When CuScS2 (P3m1, #156) is calculated with DFT-r2SCAN, the r2SCAN high-frequency relative permittivity is 9.34.
When Mg3Cd2S5 (C2, #5) is calculated with DFT-r2SCAN, the r2SCAN high-frequency relative permittivity is 4.35.
We ran DFT-r2SCAN on 4H-indium phosphide (P63mc, #186) and found that its r2SCAN high-frequency relative permittivity is 9.53. As measured, InP (F-43m) has an electronic permittivity of 9.61.
We ran DFT-r2SCAN on Mg2NbN3 (Cmcm, #63) and found that its r2SCAN high-frequency relative permittivity is 6.08.
We ran DFT-r2SCAN on MgZn4Te5 (I-4, #82) and found that its r2SCAN high-frequency relative permittivity is 7.15.
We ran DFT-r2SCAN on Be4In3Al5S16 (P-4, #81) and found that its r2SCAN high-frequency relative permittivity is 4.96.
When Y2Te4O11 (C2/c, #15) is calculated with DFT-r2SCAN, the r2SCAN high-frequency relative permittivity is 4.38.
We ran DFT-r2SCAN on Ca3Al6(BO3)8 (R3, #146) and found that its r2SCAN high-frequency relative permittivity is 2.30.
We ran DFT-r2SCAN on B4P2O11 (C2, #5) and found that its r2SCAN high-frequency relative permittivity is 1.99.
When RbCa2InBr6 (Amm2, #38) is calculated with DFT-r2SCAN, the r2SCAN high-frequency relative permittivity is 3.46.
When K2MgCdBr6 (P21/m, #11) is calculated with DFT-r2SCAN, the r2SCAN high-frequency relative permittivity is 3.19.
When RbYMgF6 (F-43m) is calculated with DFT-r2SCAN, the r2SCAN high-frequency relative permittivity is 2.02.
We ran DFT-r2SCAN on MgAl2Se4 (R-3m, #166) and found that its r2SCAN high-frequency relative permittivity is 5.12.
When lithium fluoride (P63/mmc, #194) is calculated with DFT-r2SCAN, the r2SCAN high-frequency relative permittivity is 1.99. Experiment gives LiF (Fm-3m) an electronic permittivity of 1.9 (from n squared).
We ran DFT-r2SCAN on bismuth tellurochloride (P63mc, #186) and found that its r2SCAN high-frequency relative permittivity is 8.31.
When TaOIBr (C2/m, #12) is calculated with DFT-r2SCAN, the r2SCAN high-frequency relative permittivity is 5.99.
We ran DFT-r2SCAN on (C2H3N)2(Br2) (C2/m, #12) and found that its r2SCAN high-frequency relative permittivity is 2.66.
We ran DFT-r2SCAN on MgCuP (Pnma, #62) and found that its r2SCAN high-frequency relative permittivity is 13.24.
When Hg2SnSe4 (I-4, #82) is calculated with DFT-r2SCAN, the r2SCAN high-frequency relative permittivity is 9.53.
When TaNSe (P213, #198) is calculated with DFT-r2SCAN, the r2SCAN high-frequency relative permittivity is 12.90.
When rock-salt silver bromide is calculated with DFT-r2SCAN, the r2SCAN high-frequency relative permittivity is 5.27. In experiments on it, the electronic permittivity is 4.6 (from n squared).
We ran DFT-r2SCAN on Cs3Au3Bi2 (R-3m, #166) and found that its r2SCAN high-frequency relative permittivity is 8.25.
We ran DFT-r2SCAN on BaMg4GeSb2 (P4/mmm, #123) and found that its r2SCAN high-frequency relative permittivity is 11.19.
We ran DFT-r2SCAN on cesium perbromate (I41/amd, #141) and found that its r2SCAN high-frequency relative permittivity is 2.40.
We ran DFT-r2SCAN on lutetium oxyfluoride (P4/nmm, #129) and found that its r2SCAN high-frequency relative permittivity is 3.25.
We ran DFT-r2SCAN on Na5VO4(SO4) (P21, #4) and found that its r2SCAN high-frequency relative permittivity is 2.27.
When K2ThCl6 (P-3, #147) is calculated with DFT-r2SCAN, the r2SCAN high-frequency relative permittivity is 2.78.
We ran DFT-r2SCAN on copper antimony disulfide (Pnma, #62) and found that its r2SCAN high-frequency relative permittivity is 12.05.
We ran DFT-r2SCAN on low-cristobalite gallium phosphate and found that its r2SCAN high-frequency relative permittivity is 2.40. When GaPO4 (P3121) is measured, the electronic permittivity is 2.57 (optical).
When mercury tungstate (C2/c, #15) is calculated with DFT-r2SCAN, the r2SCAN high-frequency relative permittivity is 4.69.
We ran DFT-r2SCAN on Na6BiH2Cl (Pmn21, #31) and found that its r2SCAN high-frequency relative permittivity is 4.58.
When Ra2GaNbO6 (Fm-3m, #225) is calculated with DFT-r2SCAN, the r2SCAN high-frequency relative permittivity is 4.82.